First-principles data

1. Na2LaAcTe4 (space group No. 10): r2SCAN+rVV10 shortest La–Te bond length 3.24 Å, shortest Na–Te bond length 3.25 Å, shortest Ac–Te bond length 3.31 Å
2. ordered Mg0.5Zn0.5Hf0.5Zr0.5 (space group No. 99): r2SCAN (remark: metallic, and in good metals electrons carry most of the heat) electronic thermal conductivity from the Wiedemann–Franz law at 300 K 19 W m-1 K-1, B/G 1.96, longitudinal sound velocity 4.30 km/s, transverse sound velocity 2.37 km/s, Debye sound velocity vD 2.64 km/s, Debye characteristic temperature 289 K, κph,min 0.68 W m-1 K-1
3. YbGeF7 (space group P21): r2SCAN magnitude of the Yb spin magnetic moment with spin-orbit coupling 0.89 μB, net spin magnetic moment including spin–orbit interaction 0.91 μB per formula unit
4. SrAg3As2 (space group No. 12): r2SCAN 450 nm reflectance 44 %, 550 nm reflectance 41 %, 633 nm reflectance 40 %, 650 nm reflectance 40 %
5. VFeCoIr (space group Pmmm): r2SCAN formation enthalpy -0.25 eV atom⁻¹
6. Ba2F5 (space group No. 72): HSE06 computed VBM–CBM gap 0.00 eV
7. MgIn2 (space group No. 71): r2SCAN density of states at the Fermi energy 0.37 per eV per atom
8. GaCrO3 (space group No. 15): r2SCAN+U electron band mass 3.30 m₀
9. C12H16CoN2O6 (space group No. 15): r2SCAN+rVV10 modulus of the cobalt nuclear quadrupole coupling e²Qq/h 127 MHz, highest-frequency Co NQR line 24.8 MHz
10. NdNi2Bi2 (space group P4/nmm): r2SCAN mean net atomic charge of Nd from Bader analysis 1.54 e, mean net atomic charge of Ni from Bader analysis -0.41 e, mean net atomic charge of Bi from Bader analysis -0.36 e
11. YPaS4 (space group No. 12): r2SCAN+rVV10 density of states effective mass of holes 1.1 m₀, valence band effective density of states Nv at 300 K 2.9e+19 per cm³, ΔE(VB1–VB2) 0.77 eV
12. K2NaTiF6 (space group No. 71): r2SCAN+U shifted to the HSE06 gap long-wavelength limit of the optical refractive index n∞ 1.44, high-frequency dielectric constant 2.07, index of refraction at 589 nm 1.45, long-wavelength birefringence 0.007, optical birefringence at 589 nm 0.007, Abbe coefficient 79; vs measured: K2NaTiF6 (Fm-3m): refractive index 1.408 (powder, at 589 nm, optical microscopy)
13. TlNbWO6 (space group No. 74): r2SCAN mean net atomic charge of Tl from Bader analysis 0.88 e, mean net atomic charge of Nb from Bader analysis 2.93 e, mean net atomic charge of W from Bader analysis 3.20 e, mean net atomic charge of O from Bader analysis -1.17 e
14. CaC2S2O6F6 (space group R-3): r2SCAN+rVV10 single-crystal elastic constant C15 1.3 GPa
15. Ni2Pd2Pt (space group Immm): r2SCAN density of states at the Fermi energy 1.07 per eV per atom
16. ZnSbO2Br (space group P21/m): r2SCAN+rVV10 density of states effective mass of holes 1.6 m₀, valence band effective density of states Nv at 300 K 5.2e+19 per cm³, ΔE(VB1–VB2) 0.65 eV
17. C11H9ClCuN9 (space group No. 11): HSE06 computed VBM–CBM gap 0.37 eV
18. YAm4N5 (space group No. 87): r2SCAN magnitude of the Am spin magnetic moment with spin-orbit coupling 5.33 μB, magnitude of the N spin magnetic moment with spin-orbit coupling 0.27 μB, net spin magnetic moment including spin–orbit interaction 23.33 μB per formula unit
19. Sr2EuUO6 (space group No. 14): r2SCAN V/N 15.8 Å^3/atom
20. NaMgAl(SO4)3 (space group No. 161): r2SCAN modulus of the magnesium nuclear quadrupole coupling e²Qq/h 1.62 MHz, highest-frequency Mg NQR line 0.487 MHz, EFG tensor eigenvalue Vzz for Al -0.169 ×10²¹ V/m², aluminum electric field gradient (EFG) asymmetry parameter 0.00, modulus of the aluminum nuclear quadrupole coupling e²Qq/h 0.598 MHz, highest-frequency Al NQR line 0.179 MHz
21. ordered Hf0.75Ti0.25O2 (space group No. 2): r2SCAN shifted to the HSE06 gap long-wavelength limit of the optical refractive index n∞ 2.15, high-frequency dielectric constant 4.61, index of refraction at 589 nm 2.20, long-wavelength birefringence 0.083, optical birefringence at 589 nm 0.093, Abbe coefficient 34
22. KAu2O4 (space group No. 88): r2SCAN unscreened plasma frequency 1.74 eV, r.m.s. Fermi speed 2.36 ×10⁵ m/s, product of resistivity and mean free path 39.5 ×10⁻¹⁶ Ω m², ħω_p,min 1.44 eV, largest principal value of ωp 2.23 eV, resistivity–mean free path product along the best axis 25.0 ×10⁻¹⁶ Ω m²
23. Sc12Fe6Bi (space group No. 204): r2SCAN Sc-3d N(EF) per eV per Sc atom 0.85, Fe-3d N(EF) per eV per Fe atom 0.77, Bi-6s N(EF) per eV per Bi atom 0.010, Bi-6p N(EF) per eV per Bi atom 0.11
24. Ti2CoGe2 (space group C2/m): r2SCAN shortest Co–Ge bond length 2.27 Å, shortest Ti–Co bond length 2.61 Å, shortest Ti–Ge bond length 2.61 Å
25. CeNi5Sn (space group P63/mmc): r2SCAN shortest Ni–Ni bond length 2.42 Å, shortest Ni–Sn bond length 2.56 Å, shortest Ce–Ni bond length 2.80 Å
26. Ti7Mn2 (space group No. 12): r2SCAN (remark: metallic, and in good metals electrons carry most of the heat) B/G 2.28, longitudinal sound velocity 6.39 km/s, transverse sound velocity 3.36 km/s, Debye sound velocity vD 3.76 km/s, Debye characteristic temperature 450 K, κph,min 1.2 W m-1 K-1
27. Rb4As2O7 (space group No. 5): HSE06 computed VBM–CBM gap 5.45 eV
28. ScNiRhIr (space group No. 47): r2SCAN 450 nm reflectance 58 %, 550 nm reflectance 58 %, 633 nm reflectance 58 %, 650 nm reflectance 60 %
29. LaAuSnS (space group No. 166): r2SCAN+rVV10 (remark: metallic, and in good metals electrons carry most of the heat) B/G 4.75, longitudinal sound velocity 3.39 km/s, transverse sound velocity 1.38 km/s, Debye sound velocity vD 1.56 km/s, Debye characteristic temperature 155 K, κph,min 0.38 W m-1 K-1
30. SrZnCr2O8 (space group No. 148): r2SCAN + spin-orbit coupling r2SCAN Eg w/ SOC 2.86 eV
31. CsTlGeSeS2 (space group No. 12): r2SCAN+rVV10 hole eff. mass (b direction) 0.56 m₀, mh* (16° from a) 2.8 m₀, valence-band hole effective mass at an angle of 16° to the reciprocal axis c* 7.0 m₀
32. Cs2CePaSe4 (space group No. 10): HSE06 computed VBM–CBM gap 0.00 eV